According to DFT-PBEsol, Ca3PdGa3Sn2 (space group P-62m) has an average volume per atom of 22 Å3/atom. At the SevenNet-0 (machine-learned potential) level, trisodium antimonate (space group P4_122) shows an average volume per atom of 13 Å3/atom. As measured, Na3SbO4 (P2/c) has a volume of 12.21 Å³/atom (diffraction). According to MACE-MPA-0 (machine-learned potential), Mn2FeCo (space group I4/mmm) has an average volume per atom of 11 Å3/atom. At the DFT-PBEsol level, PbHgS2 (space group P3m1) shows an average volume per atom of 26 Å3/atom.